Formula; Symmetry; System; Method; Remark; Result; lab value
Co4Cr2O9; P-3c1, No. 165; temperature: 300; HSE06 hybrid DFT; without scattering by spins; "highest principal lattice thermal conductivity at room temperature from the Peierls–Boltzmann equation with the HSE06 hybrid functional 63.67 W m-1 K-1; average lattice thermal conductivity without isotope scattering at room temperature from the Boltzmann transport equation using HSE06 63.63 W m-1 K-1; lattice contribution to the a-axis thermal conductivity at room temperature (HSE06 + BTE) 61.62 W m-1 K-1; b-axis lattice thermal conductivity at room temperature (HSE06, phonon BTE) 61.62 W m-1 K-1; lattice part of the thermal conductivity parallel to c at room temperature (Boltzmann transport theory, HSE06 hybrid DFT) 63.67 W m-1 K-1"; -
CuBe2BS4; I-42m, No. 121; temperature: 300; HSE06 hybrid DFT; -; "highest principal lattice thermal conductivity at room temperature from the Peierls–Boltzmann equation with the HSE06 hybrid functional 22.08 W m-1 K-1; average lattice thermal conductivity without isotope scattering at room temperature from the Boltzmann transport equation using HSE06 21.57 W m-1 K-1; fraction of the scattering of heat-carrying phonons arising from four-phonon (4ph) processes in an HSE06 Boltzmann transport calculation at room temperature 6.5 %; phonon MFP at 50% of cumulative κ_L at room temperature from the HSE06 Boltzmann transport equation 193.7 nm; lattice contribution to the a-axis thermal conductivity at room temperature (HSE06 + BTE) 20.70 W m-1 K-1; b-axis lattice thermal conductivity at room temperature (HSE06, phonon BTE) 20.70 W m-1 K-1"; -
dolomite-type MgSn(BO3)2; -; temperature: 300, grain: 20; HSE06 hybrid DFT; -; "highest principal lattice thermal conductivity at room temperature from the Peierls–Boltzmann equation with the HSE06 hybrid functional 15.97 W m-1 K-1; average lattice thermal conductivity without isotope scattering at room temperature from the Boltzmann transport equation using HSE06 14.93 W m-1 K-1; fraction of the scattering of heat-carrying phonons arising from four-phonon (4ph) processes in an HSE06 Boltzmann transport calculation at room temperature 3.1 %; phonon MFP at 50% of cumulative κ_L at room temperature from the HSE06 Boltzmann transport equation 52.9 nm; lattice contribution to the a-axis thermal conductivity at room temperature (HSE06 + BTE) 15.97 W m-1 K-1; b-axis lattice thermal conductivity at room temperature (HSE06, phonon BTE) 15.97 W m-1 K-1"; -
MgSc2O4; Fd-3m, No. 227; temperature: 300; HSE06 hybrid DFT; -; "highest principal lattice thermal conductivity at room temperature from the Peierls–Boltzmann equation with the HSE06 hybrid functional 23.15 W m-1 K-1; average lattice thermal conductivity without isotope scattering at room temperature from the Boltzmann transport equation using HSE06 23.38 W m-1 K-1; fraction of the scattering of heat-carrying phonons arising from four-phonon (4ph) processes in an HSE06 Boltzmann transport calculation at room temperature 3.1 %; phonon MFP at 50% of cumulative κ_L at room temperature from the HSE06 Boltzmann transport equation 113.2 nm; lattice contribution to the a-axis thermal conductivity at room temperature (HSE06 + BTE) 23.15 W m-1 K-1; b-axis lattice thermal conductivity at room temperature (HSE06, phonon BTE) 23.15 W m-1 K-1"; -
SiTe2O8; P-1, No. 2; temperature: 300; HSE06 hybrid DFT; -; "highest principal lattice thermal conductivity at room temperature from the Peierls–Boltzmann equation with the HSE06 hybrid functional 26.89 W m-1 K-1; average lattice thermal conductivity without isotope scattering at room temperature from the Boltzmann transport equation using HSE06 22.65 W m-1 K-1; fraction of the scattering of heat-carrying phonons arising from four-phonon (4ph) processes in an HSE06 Boltzmann transport calculation at room temperature 4.3 %; phonon MFP at 50% of cumulative κ_L at room temperature from the HSE06 Boltzmann transport equation 95.5 nm"; -
K3NaCa(CN2)3; R-3m, No. 166; temperature: 300; HSE06 hybrid DFT; -; "highest principal lattice thermal conductivity at room temperature from the Peierls–Boltzmann equation with the HSE06 hybrid functional 1.40 W m-1 K-1; average lattice thermal conductivity without isotope scattering at room temperature from the Boltzmann transport equation using HSE06 1.36 W m-1 K-1; fraction of the scattering of heat-carrying phonons arising from four-phonon (4ph) processes in an HSE06 Boltzmann transport calculation at room temperature 23.2 %; phonon MFP at 50% of cumulative κ_L at room temperature from the HSE06 Boltzmann transport equation 5.4 nm; lattice contribution to the a-axis thermal conductivity at room temperature (HSE06 + BTE) 1.40 W m-1 K-1; b-axis lattice thermal conductivity at room temperature (HSE06, phonon BTE) 1.40 W m-1 K-1"; -
LaYO2(O2); Cm; temperature: 300; HSE06 hybrid DFT; -; "highest principal lattice thermal conductivity at room temperature from the Peierls–Boltzmann equation with the HSE06 hybrid functional 8.46 W m-1 K-1; average lattice thermal conductivity without isotope scattering at room temperature from the Boltzmann transport equation using HSE06 7.43 W m-1 K-1; fraction of the scattering of heat-carrying phonons arising from four-phonon (4ph) processes in an HSE06 Boltzmann transport calculation at room temperature 5.0 %; phonon MFP at 50% of cumulative κ_L at room temperature from the HSE06 Boltzmann transport equation 27.2 nm; lattice contribution to the a-axis thermal conductivity at room temperature (HSE06 + BTE) 8.31 W m-1 K-1; b-axis lattice thermal conductivity at room temperature (HSE06, phonon BTE) 7.91 W m-1 K-1"; -
Mg2HgCdS4; I-42m, No. 121; temperature: 300; HSE06 hybrid DFT; -; "highest principal lattice thermal conductivity at room temperature from the Peierls–Boltzmann equation with the HSE06 hybrid functional 5.97 W m-1 K-1; average lattice thermal conductivity without isotope scattering at room temperature from the Boltzmann transport equation using HSE06 5.07 W m-1 K-1; fraction of the scattering of heat-carrying phonons arising from four-phonon (4ph) processes in an HSE06 Boltzmann transport calculation at room temperature 17.8 %; phonon MFP at 50% of cumulative κ_L at room temperature from the HSE06 Boltzmann transport equation 24.5 nm; lattice contribution to the a-axis thermal conductivity at room temperature (HSE06 + BTE) 5.97 W m-1 K-1; b-axis lattice thermal conductivity at room temperature (HSE06, phonon BTE) 5.97 W m-1 K-1"; -
wurtzite beryllium sulfide; P6_3mc, No. 186; temperature: 300, grain: 20; HSE06 hybrid DFT; -; "highest principal lattice thermal conductivity at room temperature from the Peierls–Boltzmann equation with the HSE06 hybrid functional 136.37 W m-1 K-1; average lattice thermal conductivity without isotope scattering at room temperature from the Boltzmann transport equation using HSE06 143.93 W m-1 K-1; fraction of the scattering of heat-carrying phonons arising from four-phonon (4ph) processes in an HSE06 Boltzmann transport calculation at room temperature 4.8 %; phonon MFP at 50% of cumulative κ_L at room temperature from the HSE06 Boltzmann transport equation 189.1 nm; lattice contribution to the a-axis thermal conductivity at room temperature (HSE06 + BTE) 136.37 W m-1 K-1; b-axis lattice thermal conductivity at room temperature (HSE06, phonon BTE) 136.37 W m-1 K-1"; -
AgCuGa2Te2Se2; C2, No. 5; temperature: 300; HSE06 hybrid DFT; -; "highest principal lattice thermal conductivity at room temperature from the Peierls–Boltzmann equation with the HSE06 hybrid functional 2.32 W m-1 K-1; average lattice thermal conductivity without isotope scattering at room temperature from the Boltzmann transport equation using HSE06 2.07 W m-1 K-1; fraction of the scattering of heat-carrying phonons arising from four-phonon (4ph) processes in an HSE06 Boltzmann transport calculation at room temperature 17.1 %; phonon MFP at 50% of cumulative κ_L at room temperature from the HSE06 Boltzmann transport equation 90.7 nm; lattice contribution to the a-axis thermal conductivity at room temperature (HSE06 + BTE) 1.87 W m-1 K-1; b-axis lattice thermal conductivity at room temperature (HSE06, phonon BTE) 1.99 W m-1 K-1"; -
anatase (titanium dioxide); -; temperature: 300; HSE06 hybrid DFT; -; "highest principal lattice thermal conductivity at room temperature from the Peierls–Boltzmann equation with the HSE06 hybrid functional 12.32 W m-1 K-1; average lattice thermal conductivity without isotope scattering at room temperature from the Boltzmann transport equation using HSE06 10.34 W m-1 K-1; fraction of the scattering of heat-carrying phonons arising from four-phonon (4ph) processes in an HSE06 Boltzmann transport calculation at room temperature 12.2 %; phonon MFP at 50% of cumulative κ_L at room temperature from the HSE06 Boltzmann transport equation 22.8 nm; lattice contribution to the a-axis thermal conductivity at room temperature (HSE06 + BTE) 12.32 W m-1 K-1; b-axis lattice thermal conductivity at room temperature (HSE06, phonon BTE) 12.32 W m-1 K-1"; TiO2 (I41/amd): thermal conductivity 13.9 W/(m K) (film, 345 nm, in the basal plane, 295 K, beam-offset time-domain thermoreflectance)
PtSiS; P2_13, No. 198; temperature: 300; HSE06 hybrid DFT; -; "highest principal lattice thermal conductivity at room temperature from the Peierls–Boltzmann equation with the HSE06 hybrid functional 47.19 W m-1 K-1; average lattice thermal conductivity without isotope scattering at room temperature from the Boltzmann transport equation using HSE06 48.57 W m-1 K-1; fraction of the scattering of heat-carrying phonons arising from four-phonon (4ph) processes in an HSE06 Boltzmann transport calculation at room temperature 3.5 %; phonon MFP at 50% of cumulative κ_L at room temperature from the HSE06 Boltzmann transport equation 261.7 nm; lattice contribution to the a-axis thermal conductivity at room temperature (HSE06 + BTE) 47.19 W m-1 K-1; b-axis lattice thermal conductivity at room temperature (HSE06, phonon BTE) 47.19 W m-1 K-1"; -
Na2LiTaNb2O6; P3m1, No. 156; temperature: 300; HSE06 hybrid DFT; -; "highest principal lattice thermal conductivity at room temperature from the Peierls–Boltzmann equation with the HSE06 hybrid functional 30.32 W m-1 K-1; average lattice thermal conductivity without isotope scattering at room temperature from the Boltzmann transport equation using HSE06 21.17 W m-1 K-1; fraction of the scattering of heat-carrying phonons arising from four-phonon (4ph) processes in an HSE06 Boltzmann transport calculation at room temperature 10.8 %; phonon MFP at 50% of cumulative κ_L at room temperature from the HSE06 Boltzmann transport equation 42.7 nm; lattice contribution to the a-axis thermal conductivity at room temperature (HSE06 + BTE) 30.32 W m-1 K-1; b-axis lattice thermal conductivity at room temperature (HSE06, phonon BTE) 30.32 W m-1 K-1"; -
Ga3Al3O8; P-1, No. 2; -; HSE06 hybrid DFT; -; highest principal lattice thermal conductivity at room temperature from the Peierls–Boltzmann equation with the HSE06 hybrid functional 21.68 W m-1 K-1; -
CsInTe2; I4/mcm, No. 140; temperature: 300; HSE06 hybrid DFT; -; "highest principal lattice thermal conductivity at room temperature from the Peierls–Boltzmann equation with the HSE06 hybrid functional 1.75 W m-1 K-1; average lattice thermal conductivity without isotope scattering at room temperature from the Boltzmann transport equation using HSE06 0.88 W m-1 K-1; fraction of the scattering of heat-carrying phonons arising from four-phonon (4ph) processes in an HSE06 Boltzmann transport calculation at room temperature 19.8 %; phonon MFP at 50% of cumulative κ_L at room temperature from the HSE06 Boltzmann transport equation 7.4 nm; lattice contribution to the a-axis thermal conductivity at room temperature (HSE06 + BTE) 0.43 W m-1 K-1; b-axis lattice thermal conductivity at room temperature (HSE06, phonon BTE) 0.43 W m-1 K-1"; -
BeSiO3; Aem2, No. 39; temperature: 300, grain: 20; HSE06 hybrid DFT; -; "highest principal lattice thermal conductivity at room temperature from the Peierls–Boltzmann equation with the HSE06 hybrid functional 43.51 W m-1 K-1; average lattice thermal conductivity without isotope scattering at room temperature from the Boltzmann transport equation using HSE06 35.21 W m-1 K-1; fraction of the scattering of heat-carrying phonons arising from four-phonon (4ph) processes in an HSE06 Boltzmann transport calculation at room temperature 8.4 %; phonon MFP at 50% of cumulative κ_L at room temperature from the HSE06 Boltzmann transport equation 123.2 nm; lattice contribution to the a-axis thermal conductivity at room temperature (HSE06 + BTE) 26.23 W m-1 K-1; b-axis lattice thermal conductivity at room temperature (HSE06, phonon BTE) 35.46 W m-1 K-1"; -